Computed values

Crystal & Symmetry & System & Functional & Calculated energy band gap [eV] & experiment \\
\hline
Al2Te3 & Cc & at 1.5 GPa & M11-L & 1.99 & Al2Te3 (phase not stated) at ambient pressure: band gap 2.5 eV \\
rhombohedral Al$_{2}$CuTi & R3m & - & DFT (PBEsol) & 0.00 & - \\
Ca3MoO6 & R-3 & - & MS1 & 3.06 & - \\
vacancy-ordered double perovskite TiCs$_{2}$I$_{6}$ & - & - & HSE12 & 2.30 & optical gap 1.02 eV (powder, indirect optical onset) \\
triclinic ordered Mg$_{0.5}$Hg$_{0.5}$InF$_{5}$ & P$\bar{1}$ & - & DD-r²SCANH & 7.45 & - \\
trigonal TiNa$_{2}$F$_{6}$ & P$\bar{3}$1m & - & GW (G0W0 from HSE06) & 10.32 & - \\
beta-V$_{2}$O$_{5}$ & P2$_{1}$/m & - & DD-r²SCANH & 3.16 & V2O5 (orthorhombic alpha-V2O5, Pmmn): optical gap 2.47 eV (powder, UV-Vis absorption) \\
tetragonal Fe$_{7}$ZnN$_{2}$ & I4/mmm & - & MS0 & 0.00 & - \\
orthorhombic Sc$_{3}$La$_{2}$P$_{4}$As & Imm2 & +0.8% biaxial strain in the (010) plane & SCAN & 0.00 & - \\
orthorhombic SnCd$_{2}$O$_{4}$ & - & - & DD-r²SCANH & 2.86 & - \\
orthorhombic NbW$_{2}$TiSi$_{4}$ & Pmm2 & - & PBEsol+DMFT & 0.00 & - \\
tetragonal PdGeSi & I4mm & - & vdW-DF-cx & 0.00 & - \\
rhombohedral Ga$_{7}$P$_{2}$As$_{2}$Sb$_{3}$ & R3m & - & r²SCAN0 & 1.04 & - \\
S & C2221 & - & HSE06+D3 & 2.91 & S (Fddd): band gap 2.6 eV (300 K) \\
tetragonal HfBaLi$_{2}$O$_{4}$ & I$\bar{4}$2m & - & DFT (PBEsol) & 3.98 & - \\
AgHfPd2 & P4/mmm & - & HSE06 hybrid DFT & 0.00 & - \\
MoRu3RhAl3 & Amm2 & - & r2SCAN meta-GGA & 0.00 & - \\
triclinic In$_{4}$PtPd$_{7}$ & P$\bar{1}$ & - & HSE06 hybrid DFT & 0.00 & - \\
orthorhombic AlGa$_{2}$AuSc$_{3}$Ge$_{2}$ & Amm2 & - & HSE06 hybrid DFT & 0.00 & - \\
cubic CuNiAs & F$\bar{4}$3m & - & HSE06 hybrid DFT & 0.00 & - \\
rhombohedral KNaO & R3m & - & TASK & 4.09 & - \\
ZrV2C2 & R-3m & - & HSEsol & 0.00 & - \\
HgSe & Pnma & -0.75% biaxial strain in the (100) plane & r²SCAN+D3(BJ) & 0.38 & unstrained HgSe (F-43m): band gap 0.0 eV (zero-gap material) \\
monoclinic Zn$_{2}$K$_{2}$STe$_{2}$ & C2/m & - & GW (G0W0 from r²SCAN) & 2.92 & - \\
D019 Fe3Sn & P63/mmc & +0.5% uniaxial strain along [1-100] & HSE06 hybrid DFT & 0.00 & - \\
A15 PtTa$_{3}$ & - & - & r2SCAN meta-GGA & 0.00 & band gap 0 eV (A15, a metal, no gap) \\
Rb2Li2GeO4 & C2/m & on the lattice of Rb2Li2PbO4 & DD-RSH-CAM & 5.19 & - \\
Ba4Sn2SeS7 & P1 & - & DFT (PBEsol) & 1.94 & - \\
6H-SiC & P63mc & +1% biaxial strain in the (10-10) plane, other dimensions held & HSE06 hybrid DFT & 2.83 & unstrained SiC (6H, P63mc): band gap 3.0 eV (298 K) \\
hexagonal TaLaSi$_{3}$ & P6$_{3}$/mmc & - & HSE06 hybrid DFT & 0.00 & - \\
monoclinic In$_{2}$HgCu$_{2}$Se$_{5}$ & Cm & - & optB86b-vdW & 0.00 & - \\
tetragonal In$_{2}$Au$_{5}$Ag & I4/mmm & - & SOGGA & 0.00 & - \\